Measurements on GaP (F-43m) find an ionisation energy of 5.83 eV (photothreshold).
Q: What does HSE12 give for the (001) surface of GaP (P42/mnm) (3.8 Å film)?
A: The ionization energy is 6.52 eV.

Q: What does DFT-HSE06 give for the (100) surface of V2WSi2 (P4/mbm) (16.1 Å film)?
A: The density of states within about 0.2 eV of the Fermi level is 0.397 states/eV per atom.

Q: What does DFT-r2SCAN give for a (100) surface slab of LaAuGaAl2 (~9 Å thick ({100} of the parent tetragonal lattice))?
A: The density of states within about 0.2 eV of the Fermi level is 0.540 states/eV per atom.

Q: What does DFT-HSE06 give for a neutral V_Zn center in ordered Mg0.875Zn0.125 (No. 187) (48-site supercell) (remark: doubtful)?
A: The density of states within about 0.4 eV of the Fermi level is 0.284 states/eV per atom.

Q: What does DFT-r2SCAN give for the (110) surface plane of Ta5Mo4Pt (No. 123) (film thickness 6.8 Å)?
A: The work function is 4.71 eV.

Task: estimate the DFT-HSE06 result for ZrTaAlC (P63mc).
Answer: density of states within about 0.2 eV of the Fermi level 0.275 states/eV per atom

Q: What does HISS+SOC give for the (110) surface plane of LiBaGaP2 (No. 12) (film thickness 7.6 Å)?
A: The ionization energy is 4.56 eV.

Q: What does SOGGA give for the (100) surface plane of CaRh2GaSi (No. 129) (film thickness 4.1 Å)?
A: The work function is 3.89 eV.

Q: What does DFT-HSE06 give for MnAuAg (I4mm)?
A: The net magnetic moment is 1.45 μB/atom.

Q: What does PET-OMat-S (machine-learned potential) give for N substituting for C (site 3 of 8) in Ti3Si5C8 (Pm) (1 in 16)?
A: The substitution energy is -2.66 eV.

Task: estimate the DFT-r2SCAN result for the (001) surface of V3Ru (Cmcm) (6.3 Å film).
Answer: work function 4.75 eV

Q: What does DFT-r2SCAN give for ordered In0.6Al0.4P0.8As0.2 (No. 5)?
A: The hole mass (harmonic mean over directions) is 0.253 m_e.

Task: estimate the DFT-r2SCAN result for the (100) surface plane of Fr4RbBr5 (No. 71) (film thickness 5.1 Å).
Answer: calculated band gap 4.51 eV

Task: estimate the DFT-PBEsol result for a N_O center (site 3 of 3) in BaRuO4F (No. 12) (1 out of 16).
Answer: net spin moment of the cell 3 μB and largest spin moment on one atom 0.401 μB

Q: What does r2SCAN-L give for a neutral Pb_Zr center (17-fold site) in Zr5Pb3O (No. 193) (36 atoms per supercell, pure elements as reference) (remark: doubtful: it includes the strain energy of another functional's geometry)?
A: The formation energy is 2.12 eV.

Q: What does DFT (LDA) give for a neutral V_In center in InGaAl4Sb6 (No. 6) (48 atoms per supercell, pure elements as reference) (remark: doubtful: it includes the strain energy of another functional's geometry)?
A: The formation energy is 2.48 eV.

Q: What does DFT-r2SCAN give for Cr2Pt6B (No. 225)?
A: The lowest optical phonon at the zone centre (negative if imaginary) is 61.49 cm⁻¹.

Task: estimate the DFT-PBEsol result for the (010) surface plane of MgLa2Co2 (No. 71) (film thickness 5.7 Å).
Answer: work function 3.56 eV

Task: estimate the DFT-PBEsol result for the (010) surface plane of ordered SnS0.5Te0.5 (No. 26) (film thickness 13.8 Å).
Answer: electron affinity 4.33 eV

Task: estimate the PBEsol+DMFT result for a Zr_Ti center (site 1 of 3) in HfTi5N5 (No. 12) (with 6.67% zirconium).
Answer: largest lasting moment of a d shell in the paramagnet 0.143 μB and largest instantaneous moment of a d shell 1.518 μB

Experimentally, Te (P3221) has a band gap of 0.33 eV.
Task: estimate the DFT-HSE06 result for Te (No. 19).
Answer: calculated smallest direct gap 1.162 eV

Q: What does DFT-HSE06 give for a sheet of Bi2SSeI2 (remark: doubtful)?
A: The electron affinity is 4.36 eV.

Q: What does TASK give for an isolated sheet of Cu2SnCl6 (No. 146) (4-layer)?
A: The calculated smallest direct gap is 1.169 eV.

Q: What does DFT-r2SCAN give for Si substituting for Ni in NiTa2O6 (P42/mnm) (1 in 4)?
A: The lattice constant a is 4.669 Å, the lattice constant c is 9.099 Å, the mean distance from the doped site to its 6 nearest neighbours is 1.847 Å and the change in volume per atom is -2.335 %.

Task: estimate the DFT-HSE06 result for the (110) surface of TaMoN (P4/nmm) (4.3 Å film).
Answer: calculated band gap 0.00 eV

Task: estimate the DFT-r2SCAN result for a W_Mo center (next to 4 S and 2 Te) in a sheet of ordered MoS1.5Te0.5 (1 out of 12).
Answer: lattice constant a 3.275 Å, lattice constant b 5.637 Å, height between the outermost atoms 3.479 Å, mean distance from the doped site to its 6 nearest neighbours 2.507 Å and change in area per atom 0.023 %

Q: What does DFT-HSE06 give for Cs2SnBr2Cl2I2 (No. 69)?
A: The density is 3.995 g/cm³, the mean distance to the nearest neighbour is 2.916 Å, the lattice constant a is 10.98 Å, the lattice constant b is 11.37 Å, the lattice constant c is 11.58 Å and the mean distance from Br to its nearest neighbour is 2.632 Å.

Q: What does WC give for the (010) surface plane of BaAgBiSe3 (No. 11) (film thickness 4.3 Å)?
A: The ionization energy is 4.68 eV.

Q: What does DFT-PBEsol give for the (101) surface plane of CuAu-type NbIr (film thickness 4.6 Å) (remark: doubtful: the cells may differ in a second way, such as a distortion that only some of them made, so their differences needn't come from the stated change)?
A: The surface energy is 2.41 J/m2.

Q: What does DFT-r2SCAN give for the (11-20) surface plane of HfZr2MoC4 (No. 160) (film thickness 8.1 Å)?
A: The surface energy is 3.13 J/m2.

Q: What does vdW-DF-C09 give for an In_Ti center in B11 TiAu (No. 129) (1 out of 16)?
A: The density of states within about 0.4 eV of the Fermi level is 0.651 states/eV per atom.

Q: What does SevenNet-l3i5 (machine-learned potential) give for MgBeGe2P3Sb (No. 1)?
A: The formation energy is -0.17 eV/atom.